Computed values

ZrTi2SnTe8 (P2/m), isolated sheet, 3 monolayers by r2SCAN → work function Φ 5.10 eV
(100)-oriented Ag3Sb surface (Pmmn), 9.8 Å thick layer by PBEsol+D3 → work function Φ 4.48 eV
CaB6 (calcium boride) (Pm-3m), (110) slab, 8.8 Å thick layer by MS2 → work function Φ 5.11 eV; vs experiment: CaB6 (Pm-3m): work function 2.9 eV (thermionic emission)
Pd (palladium), (110) slab, 4.2 Å thick layer by AM05 → work function Φ 4.61 eV; vs experiment: work function 5.2 eV ((110) face)
(001)-oriented PdNiGe surface (P4/nmm), 12.6 Å thick layer by PBEsol → work function Φ 4.47 eV
CuAl2S4, isolated sheet by PBEsol (remark: doubtful) → work function Φ 6.73 eV
HfZrNbN3 (I4mm), (110) surface, 6.7 Å film by PBE → work function Φ 2.52 eV
FeBr2 (iron dibromide), isolated sheet by HSEsol (remark: doubtful: this k-mesh is coarse for a metal) → work function Φ 5.36 eV
LiSbSe2 (P4/nmm), sheet, 2 layers by revPBE+D3(BJ) (remark: doubtful) → work function Φ 4.46 eV
Zn2Al5 (C2/m), (100) surface, 9.4 Å film by rSCAN → work function Φ 4.11 eV
NbSnPtSe5S, isolated sheet by LDA (remark: doubtful) → work function Φ 4.85 eV
GeSb (germanium antimonide) (Fm-3m), (001) slab, 14.3 Å thick layer by optB88-vdW → work function Φ 4.48 eV
FePTe3 (C2/m), isolated sheet, 1L by PBEsol (remark: doubtful) → work function Φ 4.73 eV
(110)-oriented half-Heusler TaCoSb surface, 10.5 Å thick layer by r2SCAN+rVV10 → work function Φ 4.48 eV
(111)-oriented L12 scandium trialuminide surface, 9.4 Å thick layer by PBE → work function Φ 4.54 eV
Co6MoSi6 (P6/mmm), (10-11) surface, 11.0 Å film by LDA → work function Φ 5.12 eV
(111)-oriented L12 Mg3Sn surface, 5.1 Å thick layer by revPBE+D3(BJ) → work function Φ 3.91 eV
Fe (elemental iron) (Fm-3m), (001) slab, 3.4 Å thick layer by PBEsol (remark: doubtful) → work function Φ 4.94 eV; vs experiment: Fe (Im-3m): work function 4.67 eV ((001) face)
AsGaSe2Te (Cm), isolated sheet, 2 monolayers by PBEsol+D3(BJ) (remark: doubtful) → work function Φ 5.18 eV
(100)-oriented AgCu2AuSn2 surface (I4mm), 4.1 Å thick layer by PBEsol → work function Φ 4.33 eV
(11-20)-oriented CoPtSi4 surface (R-3m), 3.9 Å thick layer by PBEsol → work function Φ 4.79 eV
MnPdGe, film with its surfaces parallel to the (10-10) planes, approximately 10 Å thick, with Ni on the outermost Pd sites by PBEsol → work function Φ 4.55 eV
Ta2WS6 (Cm), isolated sheet, 1L by PBE+D3(BJ) → work function Φ 5.87 eV
(11-20)-oriented PdCoOSe surface (R3m), 4.8 Å thick layer by PBE → work function Φ 5.02 eV